DFT (LDA) run on rocksalt scandium mononitride (space group Fm-3m, No. 225), (001) biaxial strain, ε = +0.5% finished: mean density of states in a window of roughly ±0.2 eV centred on EF = 0.029 states/eV per atom
MS1 run on thallium(I) hexafluoroantimonate (space group R-3m, No. 166), initial structure: R-3m finished: calculated direct gap Eg,dir = 4.928 eV
r²SCAN+rVV10 run on Sn4SiC3 (space group P-6m2, No. 187) finished: enthalpy of formation = 1.42 eV per atom
mBJ run on Ga8P7As (space group Fmm2, No. 42) finished: mh* (harmonic average over directions) = 0.279 m0
DFT-PBEsol run on MoY2Pb3O9 (space group P-3m1, No. 164) finished: average electron effective mass = 0.60 m0
DFT-PBEsol run on AlAuSc (space group P-62c, No. 190), +1.6% biaxial strain in (10-10), no Poisson relaxation finished: average nearest-neighbor distance ⟨dNN⟩ = 2.728 Å
rev-vdW-DF2 run on AuYSi (space group P63/mmc, No. 194) finished: enthalpy of formation = -0.88 eV per atom
vdW-DF-cx run on ZnAu4Hf (space group C2/m, No. 12) (remark: doubtful: it includes the strain energy of another functional's geometry) finished: enthalpy of formation = -0.41 eV per atom
PET-OMat-S (machine-learned potential) run on HfFePd6 (space group P4/mmm) (remark: not the ground state) finished: enthalpy of formation = -0.49 eV per atom
r²SCANh run on AgHgPS4 (space group I-4) finished: calculated bandgap = 2.37 eV [measured: AgHgPS4 (Pc): band gap 2.63 eV (optical band gap)]
GAM run on Zr4C2AsSe (space group P-6m2, No. 187), lattice parameters set to Ti4C2AsSe values finished: mean density of states in a window of roughly ±0.2 eV centred on EF = 0.338 states/eV per atom
DFT-r2SCAN run on Ir5Ta4As5 (space group I-4, No. 82) finished: volume per atom = 19.0 Å³ per atom
DFT-r2SCAN run on Pd2V5 (space group I4/mmm, No. 139) finished: enthalpy of formation = -0.17 eV per atom
DFT-PBEsol run on AlMn3B4 (space group Pmmm, No. 47) finished: volume per atom = 8.3 Å³ per atom
BEEF-vdW run on Ni4PdAuFe2 (space group P4/mmm, No. 123) finished: calculated bandgap = 0.00 eV
WC run on Pd3S (space group Cmcm, No. 63), (010) biaxial strain, ε = -1% finished: mean density of states in a window of roughly ±0.2 eV centred on EF = 0.371 states/eV per atom
r²SCAN+rVV10 run on SnPbS2 (space group Amm2, No. 38), +2% biaxial strain in (001), no Poisson relaxation (remark: doubtful: the k-points may have missed a band edge, or a crossing of bands) finished: calculated bandgap = 1.10 eV [measured: unstrained SnPbS2 (Pnma): optical gap 1.05 eV]
SCAN run on IrKS2 (space group R-3m, No. 166) finished: mh* (harmonic average over directions) = 0.876 m0
rVV10 run on C18H12N2O2 (space group P-1, No. 2) finished: unit-cell parameter b = 6.260 Å, c lattice constant = 13.61 Å, mass per unit volume = 1.496 g/cc, average nearest-neighbor distance ⟨dNN⟩ = 1.158 Å [measured: a = 3.817, b = 6.516, c = 13.531 Å (single crystal, 293 K, single-crystal X-ray diffraction, on the paper's own axes)]
TPSS run on TaRuPb2O6 (space group P4/mmm, No. 123), 5 GPa finished: magnetization M = 0.10 μB/atom
DFT-r2SCAN run on Ta2Ir5RuSi4 (space group I4/mmm) finished: mean density of states in a window of roughly ±0.4 eV centred on EF = 0.432 states/eV per atom
MACE-MPA-0 (machine-learned potential) run on dimanganese trioxide (space group Ia-3, No. 206) finished: C11 = 182.8 GPa, C12 = 120.5 GPa, C44 = -262.1 GPa
DFT-PBEsol run on TaWN2 (space group P-6m2), -1.2% biaxial strain in the (0001) plane finished: mean density of states in a window of roughly ±0.2 eV centred on EF = 0.386 states/eV per atom, mean Fermi speed = 5.884 10⁵ m/s, strain energy Es = 7.285 meV atom⁻¹, mean in-plane stress σ∥ (positive = tensile) = -9.555 GPa
DFT (LDA) run on AlFe2Hf (space group Fm-3m, No. 225), +2% axial strain in the [110] direction finished: calculated bandgap = 0.00 eV